Computed values

| Compound | Space group | System | experiment | Theory | Remark | Result |
|---|---|---|---|---|---|---|
| tetragonal Ag9InSbSn | P4mm, No. 99 | ε = +2.4% along [110], all other strain components zero | - | PBE | - | density of states within about 0.4 eV of the Fermi level 0.320 states/eV per atom; energy relative to the unstrained cell 3.736 meV/atom; uniaxial stress, positive in tension 2.492 GPa |
| wolframite-type scandium tantalate | - | - | - | PBEsol | - | lattice constant a 4.797 Å; lattice constant b 5.670 Å; lattice constant c 5.093 Å; density 6.951 g/cm³; mean distance to the nearest neighbour 1.951 Å; β of the conventional cell 91.41 ° |
| Ca2HgSb | Fm-3m | - | - | PBEsol | - | bulk modulus 41 GPa |
| W2Mo2Se3Te5 | Pm | -0.75% biaxial strain in the (001) plane | - | optB88-vdW | - | density of states within about 0.4 eV of the Fermi level 0.293 states/eV per atom |
| K2Ag2SeTe | P4mm | - | - | HSE06@PBE | - | calculated band gap 1.44 eV |
| MoReS3Se | Pmm2 | - | - | SCAN | - | density of states within about 0.4 eV of the Fermi level 0.418 states/eV per atom |
| C15 Co2Ti | - | - | - | PBE | doubtful | magnetic moment 0.41 μB per atom |
| YPaO4 | I41/amd | +1.5% biaxial strain in the (001) plane | - | r²SCAN | without LO-TO splitting | highest zone-center phonon 653 cm⁻¹ |
| 2H-silver gallium oxide | - | - | AgGaO2 (β, Pna21): band gap = 2.1 eV | r²SCAN | - | calculated smallest direct gap 2.318 eV |
| rhombohedral indium sulfide (In2S3) | R-3m, No. 166 | ε_biax = -0.75% in the (0001) plane | unstrained In2S3 (β, tetragonal, spinel type, I41/amd): smallest direct gap = 2.03 eV | LDA | - | calculated smallest direct gap 0.751 eV |
| 4H-germanium | P63/mmc, No. 194 | ε_biax = +2.25% in the (10-10) plane | - | MS2 | - | calculated band gap 0.00 eV |
| cubic nickel disilicide (NiSi2) | Fm-3m, No. 225 | -0.8% axial strain in the [001] direction | - | GFN1-xTB (tight binding) | - | lowest optical phonon at the zone centre (negative if imaginary) 173.2 cm⁻¹ |
| hexagonal HfZr | P-6m2, No. 187 | P = 3 GPa | - | PBEsol | - | volume 21.5 Å³ per atom |
| monoclinic F2GeN2V | Pm, No. 6 | - | - | PBEsol | - | magnetic moment 0.16 μB per atom |
| monoclinic InGaO3 | C2/m | -0.8% biaxial strain in the (001) plane | unstrained InGaO3 (P63/mmc): volume = 11.42 Å³/atom (diffraction) | PET-OMAD-S (machine-learned potential) | - | volume 12.3 Å³ per atom |
| hexagonal MoSe2Te2W | P-6m2, No. 187 | ε_biax = +1% in the (0001) plane | - | LDA | - | calculated band gap 0.56 eV |